With SCAN+rVV10, we obtain for Zn5CoZr (P4/mmm) a DOS within ~0.2 eV of EF of 0.607 states/eV per atom. Calculations on nevskite (BiSe) (P-3m1) (sheared by +3% between the [11-20] and [0001] axes) with vdW-DF3-opt2 yield a strain-induced change in total energy of 2.266 meV atom⁻¹ and a shear component of the stress tensor of 0.811 GPa. Calculations on AlNiCoSi2 (Cm) with HSE (remark: doubtful: it includes the strain energy of another functional's geometry) yield a relative energy vs. P2/c ordering of 6.974 meV atom⁻¹. With DFT-LDA, we obtain for 1T-PdS2 a DOS within ~0.2 eV of EF of 0.338 states/eV per atom and a ⟨vF⟩ of 4.959 10⁵ m/s. With PET-OMat-S (machine-learned potential), we obtain for Ti3Ru5 (P4/mmm) a bulk elastic modulus of 214 GPa. Calculations on UNiGa5 (P4/mmm) with HSE (remark: not the ground state) yield a DOS within ~0.2 eV of EF of 0.270 states/eV per atom and a near-EF spin polarization of -15.42 %. With DFT-LDA, we obtain for FeTl2FCl3 (Immm) (remark: not the ground state; doubtful: it includes the strain energy of another functional's geometry) a ΔEf of -1.13 eV atom⁻¹. Calculations on ZnCu6Ni (P4/mmm) ((001) in-plane biaxial strain of +1.5%, no out-of-plane cell relaxation) with r²SCAN yield a computed energy gap of 0.00 eV. Calculations on monoclinic TaInO4 (+2% (010) biaxial strain) with r²SCAN yield a volume of 12.4 A^3/atom. Measurements on unstrained TaInO4 (P2/c) find a volume of 11.98 Å³/atom (diffraction). With PBEsol+SOC, we obtain for FeCo5Al4 (P4/mmm) (at 20 GPa) a net magnetization of 0.48 μB per atom. Calculations on PtNi3Pd8 (P1) (-0.8% [100] uniaxial strain) with HSE yield a net magnetization of 0.53 μB per atom. With HSE, we obtain for Ni5In2 (Cccm) (+1.5% biaxial strain in the (001) plane) a computed energy gap of 0.00 eV. Calculations on Al3Fe3Mn2 (Pmmm) with MACE-MPA-0 (machine-learned potential) (remark: doubtful: it relaxed to a cell whose proportions differ from the given one's by over 8%) yield a ΔEf of -0.22 eV atom⁻¹. Calculations on paraelectric Ta2Bi2PbO9 with SCAN yield a computed Eg^dir of 3.026 eV. With HSE, we obtain for Al2Na2As3 (P21/c) (-1.2% (010) biaxial strain) a volume of 22.4 A^3/atom. Experiment gives unstrained Al2Na2As3 (P21/c) a volume of 22.70 Å³/atom (diffraction). With PET-OMAD-S (machine-learned potential), we obtain for Hf2CS MAX phase ((0001) in-plane biaxial strain of -3%, no out-of-plane cell relaxation) a strain-induced change in total energy of 34.96 meV atom⁻¹ and a mean biaxial stress (tension positive) of -13.75 GPa. Calculations on CaMg6Lu (P-6m2) with MACE-MPA-0 (machine-learned potential) yield a ΔEf of -0.04 eV atom⁻¹. With r²SCAN, we obtain for Co6RhRu (Pmm2) (+2% (001) biaxial strain) a net magnetization of 1.46 μB per atom. With SG4, we obtain for SnInLaCa (Amm2) a volume of 30.6 A^3/atom. With r²SCAN, we obtain for Au2SnBi (P3m1) (on the lattice of Cu2SnBi) a mean nearest-neighbour (NN) spacing of 2.652 Å and an average Au-site bond length (8 nearest neighbors) of 2.716 Å. Calculations on Al2GaIn3Sb5P (Cm) (at the lattice parameters of In3GaAl2As5P) with r²SCAN yield a hole effective mass (harmonic mean over directions) of 0.191 m0 and a median of the energy distribution of optical transitions of 4.212 eV. Calculations on Au5Cr (C2/m) with PBEsol+SOC yield a net magnetization of 0.00 μB per atom. Calculations on Al3GaSbAs3 (P3m1) (+2.4% (0001) biaxial strain) with GGA-PBEsol yield a strain-induced change in total energy of 11.84 meV atom⁻¹ and a mean biaxial stress (tension positive) of 3.167 GPa. Calculations on ZnCu2SiSSe3 (P1) with GGA-PBEsol yield a ΔEf of -0.44 eV atom⁻¹.